Within PBEsol+DMFT, CrIr in Pmma is found to have a largest long-lived d-shell local moment in the paramagnetic state of 0.310 μB, a max. instantaneous d moment of 2.040 μB and a quasiparticle mass enhancement of 1.281.
Within r2SCAN meta-GGA, CaLaCu2Ge4 in Amm2 is found to have a crystal density of 6.305 g cm⁻³, a mean nearest-neighbour (NN) spacing of 2.605 Å, a unit cell dimension a of 4.138 Å, a cell parameter along the b axis of 4.338 Å, a c of 17.51 Å and a mean interatomic distance between germanium and its 3 nearest neighbouring atoms of 2.467 Å.
Ti3Ag in Pm-3n was studied in PET-OMAD-S (machine-learned potential), where its mean atomic volume equals 16.3 Å³/atom. In the lab, Ti3Ag (P4/mmm) shows a volume of 17.31 Å³/atom (diffraction).
Mn4Fe2Pb3Ge3 in Pmma (m/n superlattice, m = 2, n = 2) was studied in PET-OMat-S (machine-learned potential), where its bulk elastic modulus equals 101 GPa.
NiPtSi in P4/nmm was studied in N12-SX, where its average DOS within approximately ±0.4 eV of the Fermi level equals 0.088 states/eV per atom.
rock-salt HgTe in Fm-3m was studied in HSE12s, where its average DOS within approximately ±0.4 eV of the Fermi level equals 0.451 states/eV per atom.
Within OFR2, InB2 in P6/mmm is found to have an average DOS within approximately ±0.4 eV of the Fermi level of 0.290 states/eV per atom.
In4SeS in R-3m (m/n superlattice, m = 2, n = 2) was studied in r2SCAN meta-GGA, where its average DOS within approximately ±0.4 eV of the Fermi level equals 0.305 states/eV per atom.
tetragonal GeAs was studied in r2SCAN+rVV10, where its mean atomic volume equals 20.2 Å³/atom.
Within r2SCAN meta-GGA, YNi4In in F-43m is found to have a mean atomic volume of 14.3 Å³/atom.
ScRh2NiC in P4/mmm was studied in SevenNet-0 (machine-learned potential), where its G_Hill equals 36.26 GPa, its Hill Young's modulus E_H equals 102.5 GPa, its second-order elastic constant C11 equals 287.6 GPa, its second-order elastic constant C12 equals 143.7 GPa, its second-order elastic constant C13 equals 152.8 GPa and its second-order elastic constant C33 equals 306.7 GPa.
NbNiPt in Pmmm (m/n superlattice, m = 1, n = 1) was studied in WC, where its calculated band gap E_g equals 0.00 eV.